At the r2SCAN+D3(BJ) level, NbMoSe4 (niobium molybdenum selenide) (space group P-6m2, No. 187) shows a length of lattice vector a of 3.380 Å and a c-axis lattice parameter of 12.90 Å.

According to GGA-PBEsol, a zinc dopant on a copper site in wurtzite copper monoiodide (space group P6_3mc, No. 186) (1-in-18 replacement) has a length of lattice vector a of 4.216 Å, a c-axis lattice parameter of 6.950 Å, an average of the 4 shortest interatomic distances from the doping site of 2.806 Å and an atomic volume change ΔΩ/Ω0 of 1.827 %.

Experiment gives K2RhF6 (P-3m1) a = 5.74, c = 4.65 Å. According to GGA-PBEsol, K2RhF6 (space group P-3m1) has a length of lattice vector a of 5.713 Å, a c-axis lattice parameter of 4.648 Å, a mass density of 3.730 g/cm^3, a mean nearest-neighbor separation of 2.121 Å and a separation of the closest pair of atoms of 1.917 Å.

At the GGA-PBE level, a tin dopant on a gallium site in CuAu-type InGaAs2 (1-in-8 replacement) shows a length of lattice vector a of 4.249 Å, a c-axis lattice parameter of 6.028 Å, an average of the 4 shortest interatomic distances from the doping site of 2.699 Å and an atomic volume change ΔΩ/Ω0 of 2.152 %.